DFT results

At the r2SCAN+D3(BJ) level, Cd<sub>3</sub>Zn<sub>2</sub>Se<sub>2</sub>Te<sub>3</sub> in R3m (+1.5% biaxial strain in the (0001) plane) shows a theoretical electronic band gap of 0.9 eV.
At the AM05 level, CdSe in Fm-3m (-1% biaxial strain in the (001) plane) shows a theoretical electronic band gap of 0.0 eV. As measured, unstrained CdSe (wurtzite, P63mc) has a band gap of 1.75 eV (298 K).
According to DFT-LDA, aluminum oxychloride in Pmmn has a theoretical electronic band gap of 5.8 eV.
At the r2SCAN meta-GGA level, β-KrF2 in P42/mnm (at 1 GPa) shows a theoretical electronic band gap of 3.1 eV.
According to HISS, CsZnBiBr6 in P312 (on the lattice of CsCdBiBr6) has a theoretical electronic band gap of 4.5 eV.
At the DFT (PBEsol) level, Ti<sub>4</sub>MoWC<sub>4</sub> in Pm (+1.5% biaxial strain in the (001) plane) shows a theoretical electronic band gap of 0.0 eV.
According to BEEF-vdW, Ga<sub>3</sub>AlN<sub>3</sub>Sb in Cm (+1.2% biaxial strain in the (001) plane) has a theoretical electronic band gap of 0.0 eV.
At the r2SCAN meta-GGA level, MgHgS2 in C2/m shows a theoretical electronic band gap of 1.9 eV.
According to WC, Si7C in P-4m2 (-0.5% biaxial strain in the (001) plane) has a theoretical electronic band gap of 0.0 eV.
According to WC, In2Al2PAs3 in Fmm2 has a theoretical electronic band gap of 0.8 eV.
At the HSE12 level, PdAlO2 in R-3m shows a theoretical electronic band gap of 0.0 eV.
At the r2SCAN meta-GGA level, CuAlSSe in Cc shows a theoretical electronic band gap of 1.9 eV.
According to TASK, KRbAg<sub>2</sub>O<sub>4</sub> in Amm2 (at 2.5 GPa) has a theoretical electronic band gap of 1.5 eV.
According to DD-RSH-CAM, Au<sub>2</sub>Ga<sub>2</sub>SSe<sub>3</sub> in C2 has a theoretical electronic band gap of 1.5 eV.
According to GW (G₀W₀@r2SCAN), Ag<sub>2</sub>HgO<sub>4</sub> in I4<sub>1</sub>/a has a theoretical electronic band gap of 1.6 eV.
At the evGW0@r2SCAN level, arsenic triselenide in C2/m (+1.5% uniaxial strain along [100]) shows a theoretical electronic band gap of 1.2 eV. Experiment gives As2Se3 (P21/c) a band gap of 1.99 eV (an indirect gap, at 10 K, by electroabsorption, on a single crystal).
At the DSH+SOC level, Rb<sub>2</sub>LiTlI<sub>4</sub> in P2/m shows a theoretical electronic band gap of 4.7 eV.
According to HISS+SOC, SrPbMgO2ICl in Cm has a theoretical electronic band gap of 3.7 eV.
According to HSE06 hybrid DFT, Mo2CuC in P63/mmc has a theoretical electronic band gap of 0.0 eV.
According to PBE0-1/3, ordered In<sub>0.875</sub>Al<sub>0.125</sub>As in R3m has a theoretical electronic band gap of 1.6 eV.
At the HSE06 hybrid DFT level, ScPt<sub>6</sub>Cu in P4/mmm shows a theoretical electronic band gap of 0.0 eV.
According to vdW-DF3-opt2, wurtzite cadmium oxide (+4.5% biaxial strain in the (10-10) plane) has a theoretical electronic band gap of 0.0 eV. As measured, CdO (Fm-3m) has an optical gap of 2.3 eV (undoped).
According to SOGGA11-X, La<sub>3</sub>YO<sub>8</sub> in Cm (on the lattice of YLu3O8) has a theoretical electronic band gap of 7.5 eV.
At the HSE06 hybrid DFT level, KGeP in R3m shows a theoretical electronic band gap of 1.4 eV.